Calculated properties

Q: What does HSE give for rhombohedral Sr2NH in R3m?
A: The volume is 20 Å³ per atom.

Task: estimate the MACE-MPA-0 (machine-learned potential) result for 2H-CuAlO2 in P6_3/mmc (+1.6% (10-10) biaxial strain).
Answer: volume 11 Å³ per atom
When unstrained CuAlO2 (P63/mmc) is measured, the volume is 9.99 Å³/atom (diffraction).

Q: What does HSEsol+SOC give for Ta3Ru in Pm-3n?
A: The volume is 16 Å³ per atom.

Q: What does r2SCAN+D3(BJ) give for orthorhombic SnS2 in Ibam?
A: The volume is 29 Å³ per atom.